DFT results

When Au (Fm-3m, cubic) is calculated with PBEsol, the unit-cell edge length a is 4.082 Å, the mass per unit volume is 19.24 g/cm^3, the mean NN distance is 2.886 Å and the shortest interatomic distance is 2.886 Å. Experiment gives it a = 4.078 Å (fcc, 298 K) and a density of 19.32 g/cm³ (cast).
When GeSb2Se4 (R3m, rhombohedral) is calculated with rev-vdW-DF2, the unit-cell edge length a is 4.022 Å, the c-axis lattice parameter is 38.94 Å, the mass per unit volume is 5.773 g/cm^3, the mean NN distance is 2.793 Å and the mean layer spacing is 12.98 Å.
When Si6C5Ge (Pmm2, orthorhombic) is calculated with PBEsol, the unit-cell edge length a is 3.106 Å, the b-axis lattice constant is 9.869 Å and the c-axis lattice parameter is 4.537 Å.
When AgCuIn2S4 (I-4, tetragonal) is calculated with PBEsol, the unit-cell edge length a is 5.613 Å, the c-axis lattice parameter is 11.29 Å, the mass per unit volume is 4.941 g/cm^3, the mean NN distance is 2.360 Å and the shortest interatomic distance is 2.282 Å.